Calculated properties

r²SCAN+rVV10 run on Ir6Sc2B (Fm-3m, No. 225) finished: density of states within about 0.4 eV of the Fermi level = 0.452 states/eV per atom
WC run on SrBa (I41/amd, No. 141), (110) surface plane, 10.1 Å film finished: density of states within about 0.2 eV of the Fermi level = 0.708 states/eV per atom
PBEsol run on Al5CuCo2Ru2 (P4/mmm, No. 123), (110) surface plane, 8.4 Å film finished: work function = 4.90 eV
HSE06 run on Ga2Te5 (I4/m, No. 87), Cl atom occupying a Ga lattice site (ClGa), 1 in 8 (remark: doubtful: it includes the strain energy of another functional's geometry) finished: substitution energy = 2.74 eV
r2SCAN run on Cs2RbOCl (Cmcm), P substituting for O, 1 in 6 (remark: doubtful) finished: largest spin moment on one atom = 0.737 μB
r²SCAN+SOC run on CaHgI2 (R-3m), (11-20) surface, 15.4 Å film (remark: doubtful: it includes the strain energy of another functional's geometry) finished: surface energy = 0.18 J/m²
r2SCAN run on Zr3MgN (Pm-3m, No. 221), Bi atom occupying a Zr lattice site (BiZr), 1 in 24 finished: substitution energy = 3.09 eV
LDA run on CdO (P63/mmc), (10-10) surface, 10.0 Å film finished: ionization potential = 5.52 eV
GW (G0W0 from r²SCAN) run on Mg4TeS3 (Cm, No. 8) finished: calculated band gap = 3.60 eV
HSE06 run on tetragonal TiSrO3 finished: calculated widest gap near the Fermi level = 3.432 eV, calculated gap between filled and empty levels = 3.432 eV [measured: band gap 3.22 eV (perovskite, single crystal, 8 K, photoluminescence)]
rMS-RPBEl run on Hf2CN4 (P-3m1), (10-11) surface, 5.7 Å film finished: electron affinity = 2.31 eV
PBEsol run on Sc2Pd5Al (Pbam), W substituting for Sc, 1 in 8 finished: substitution energy = 4.24 eV
HSE06 run on TaCs2Br6 (Fm-3m, No. 225), neutral Ta self-interstitial (Ta_i), 36-atom cell finished: density of states within about 0.4 eV of the Fermi level = 0.484 states/eV per atom
HSE06 run on EuHBr (P4/nmm, No. 129) finished: calculated widest gap near the Fermi level = 2.036 eV, calculated gap between filled and empty levels = 2.036 eV, largest spin moment on one atom = 6.716 μB
SCAN+rVV10 run on AuCsClF2 (C2/m, No. 12), (100) surface plane, 9.4 Å film (remark: doubtful: it includes the strain energy of another functional's geometry) finished: surface energy = 0.28 J/m²
HSE06 run on GaIn3Se3S, Zn atom occupying a Ga lattice site (ZnGa) in a sheet, 1 in 4 (remark: doubtful) finished: ionization potential = 6.25 eV